As measured, unstrained BaTiO3 (phase not stated) has an electron mass of 10 m_e (smallest effective mass, slightly oxygen-deficient). When cubic BaTiO3 (Pm-3m) (+4.5% uniaxial strain along [001]) is calculated with WC, the mean electron effective mass is 0.60 m_e. We ran DFT (PBEsol) on monoclinic InGaO3 (#12) (+1.6% biaxial strain in the (001) plane) and found that its mean electron effective mass is 0.20 m_e. We ran EAM (force field) on MoAl2 (P4/mmm) (-0.75% biaxial strain in the (001) plane) (remark: without LO-TO splitting) and found that its highest zone-center phonon frequency is 263 cm-1. When C1 Ge2 Si2 Sn1 (#156) is calculated with RPBE, the density of states within about 0.2 eV of the Fermi level is 0.271 states/eV per atom. We ran HSE06 hybrid DFT on Cr2 Nb1 O8 Ta1 (#44) and found that its calculated band gap is 3.30 eV. We ran DFT (PBEsol) on Sn2SiGe3 (P3m1) (+1% biaxial strain in the (0001) plane) and found that its density of states within about 0.2 eV of the Fermi level is 0.058 states/eV per atom, its energy relative to the unstrained cell is 1.951 meV/atom and its mean in-plane stress, positive in tension is 1.296 GPa. When fluorite-type LuH2 (Fm-3m) is calculated with DFT (PBE), the lowest optical phonon at the zone centre (negative if imaginary) is 957.9 cm⁻¹. We ran DFT (PBEsol) on a 2D sheet of Mo1 S4 W1 (+2% biaxial strain in its plane) and found that its lowest optical phonon at the zone centre (negative if imaginary) is 138.5 cm⁻¹. We ran MACE-MPA-0 (machine-learned potential) on Mo1 O9 Te1 W1 (#38) and found that its volume is 14.2 Å³/atom. When Fe1 Si1 (#194) (started as wurtzite) is calculated with CHGNet 0.3.0 (machine-learned potential), the volume is 14.1 Å³/atom. When Au1 Co1 Cu2 Sn4 (#10) (-2% biaxial strain in the (001) plane) is calculated with DFT-LDA, the density of states within about 0.2 eV of the Fermi level is 0.507 states/eV per atom. We ran r²SCAN+rVV10 on As1 Br1 Sn1 (#156) (remark: without LO-TO splitting) and found that its highest zone-center phonon frequency is 216 cm-1. In experiments on Al0.5Ga1.5O3 (alloy, monoclinic beta, C2/m), the band gap is 5.15 eV (film, XPS energy loss onset). When Al1 Ga3 O6 (#8) (+2.4% uniaxial strain along [100]) is calculated with HSE06@PBE, the calculated band gap is 4.41 eV. We ran DFT (PBEsol) on fluorite-type Al2Cu (#225) (-1% biaxial strain in the (001) plane) and found that its density of states within about 0.2 eV of the Fermi level is 0.279 states/eV per atom, its mean Fermi velocity is 11.35 10⁵ m/s and its energy relative to the unstrained cell is 1.946 meV/atom. We ran DFT (PBEsol) on Sc2In2GaN5 (R3m) (+1% biaxial strain in the (0001) plane) and found that its strain normal to the (0001) plane is -0.506 %. We ran rev-vdW-DF2 on CdSiS2 (P-6m2) and found that its lattice constant a is 4.109 Å, its lattice constant c is 12.28 Å, its density is 3.784 g/cm³ and its mean distance to the nearest neighbour is 2.373 Å. When C2 Mo1 W1 (#194) (+1.5% biaxial strain in the (0001) plane, other dimensions held) is calculated with DFT (PBEsol), the density of states within about 0.2 eV of the Fermi level is 0.306 states/eV per atom, the energy relative to the unstrained cell is 12.34 meV/atom and the mean in-plane stress, positive in tension is 12.36 GPa. When defect chalcopyrite CdAl2Te4 (+3% biaxial strain in the (001) plane) is calculated with r²SCAN+rVV10, the hole mass (harmonic mean over directions) is 0.332 m_e. Experiment gives unstrained HgSe (F-43m) a band gap of 0.0 eV (zero-gap material). We ran PBE+D3(BJ) on cinnabar-type HgSe (#154) (+2.25% biaxial strain in the (0001) plane, other dimensions held) and found that its calculated smallest direct gap is 0.835 eV. When Al1 Mo2 N6 Zr3 (#156) (+3% uniaxial strain along [0001], other dimensions held) is calculated with DFT (PBEsol), the mean distance to the nearest neighbour is 2.202 Å, the shortest distance from N to its first shell of neighbours is 2.040 Å and the longest distance from N to its first shell of neighbours is 2.340 Å. When half-Heusler MnPdSb (spins ferromagnetic) is calculated with AM05 (remark: doubtful: it includes the strain energy of another functional's geometry), the formation energy is -0.10 eV/atom. When Mo1 Se2 Sn1 Te2 (#187) is calculated with LAK, the density of states within about 0.2 eV of the Fermi level is 0.287 states/eV per atom. Experiment gives Cu (Fm-3m) a volume of 11.50 Å³/atom (diffraction). We ran revPBE on hcp Cu (P63/mmc) and found that its volume is 12.2 Å³/atom. We ran PET-MAD-S 1.6 (machine-learned potential) on Hf2 O5 Sr2 Te1 (#97) (at 4 GPa) and found that its volume is 16.0 Å³/atom.